{"compound": "CoSeBr", "space_group": "Pmmn, no. 59", "system": "ultrathin sheet, 2 layers", "method": "HISS", "computed VBM–CBM gap [eV]": 0.00}
{"compound": "scheelite scandium orthovanadate", "method": "r2SCAN+D3(BJ)-ATM", "computed VBM–CBM gap [eV]": 2.77, "measured": "ScVO4 (I41/amd): optical gap 3.49 eV (77 K, lowest band of the luminescence excitation spectrum)"}
{"compound": "Cd3SSe2", "space_group": "Cc", "system": "P substituting for S, 1 in 6", "method": "r2SCAN meta-GGA", "unit cell dimension a [angstrom]": 7.410, "b [angstrom]": 12.79, "c [angstrom]": 7.434, "mean distance between the dopant and its 4 nearest neighbours [angstrom]": 2.514, "atomic volume change ΔΩ/Ω0 [%]": 0.029}
{"compound": "Cs2ScCoBr6", "space_group": "P-3m1, no. 164", "system": "neutral missing cesium atom, 30-atom cell, from the pure elements", "method": "r2SCAN meta-GGA", "E_form [eV]": 3.10}
{"compound": "CrFe3Sb4", "space_group": "P-3m1, no. 164", "system": "(10-10)-oriented surface, 10.2 Å film", "method": "PBEsol+DMFT", "computed VBM–CBM gap [eV]": 0.00}
{"compound": "Zn2NI", "space_group": "Pnma, no. 62", "system": "(100)-oriented surface, 9.5 Å film", "method": "r2SCAN+D3(BJ)-ATM", "γ_surf [J m⁻²]": 0.74}
{"compound": "Nb3Rh7", "space_group": "P-1, no. 2", "system": "neutral antisite niobium on the rhodium sublattice (site 1 of 4), 30-atom cell", "method": "HSE06 hybrid DFT", "near-Fermi-level density of states (DOS, window half-width ≈ 0.4 eV) [states/eV per atom]": 0.508}
{"compound": "Cd2Cu3Ga", "space_group": "P6_3/mmc, no. 194", "method": "r2SCAN+D4", "computed VBM–CBM gap [eV]": 0.00}
{"compound": "LaSmN2", "space_group": "P4/mmm, no. 123", "method": "DFT (PBEsol)", "total magnetic moment per atom [Bohr magnetons per atom]": 1.26}
{"compound": "Ni3In", "space_group": "P63/mmc", "system": "Sb substituting for In, 1 in 6", "method": "r2SCAN meta-GGA", "substitution energy E_sub [eV]": -0.28}
{"compound": "Ta2VO6", "space_group": "P-31m, no. 162", "method": "HSE06 hybrid DFT", "computed largest spacing between adjacent energy levels near the Fermi level [eV]": 1.923, "computed E_gap (HOMO-LUMO) [eV]": 1.923, "maximum local spin moment [μ_B]": 2.649}
{"compound": "Hf3S4Se2", "space_group": "P31m", "system": "sheet, 2 layers", "method": "HSEsol", "computed VBM–CBM gap [eV]": 1.59}